MnNi4Co5 (P3m1), +3% uniaxial strain along [1-100]
functional: MEAM (force field)
elastic strain energy: 7.005 meV per atom
uniaxial normal stress (compression negative): 6.623 GPa

calcium pyrotantalate (Ca2Ta2O7) (#227)
functional: DFT-PBEsol
remark: doubtful: it includes the strain energy of another functional's geometry
formation energy from the elements: -3.07 eV atom⁻¹

GeSTe3 (#8)
functional: DFT-r2SCAN
remark: doubtful: it includes the strain energy of another functional's geometry
formation energy from the elements: 0.06 eV atom⁻¹

Ga8P7As (Cm)
functional: rSCAN
directionally averaged hole effective mass (harmonic mean): 0.228 mₑ

CsCl-type HgMn
functional: PET-OMat-S (machine-learned potential)
cell volume per atom: 18.5 A^3/atom
measured: volume 18.21 Å³/atom (diffraction)

GeO8SiSn2 (#1)
functional: DFT-PBEsol
directionally averaged hole effective mass (harmonic mean): 1.454 mₑ
energy per atom referenced to the P2/m atomic arrangement: -13.38 meV per atom

hafnium titanate (HfTiO4) (#7), under uniaxial strain of -1% in the [100] direction
functional: DFT-PBE
cell volume per atom: 11.0 A^3/atom

GeSn (#216), pressurized to 3 GPa
functional: DFT (LDA)
cell volume per atom: 26.8 A^3/atom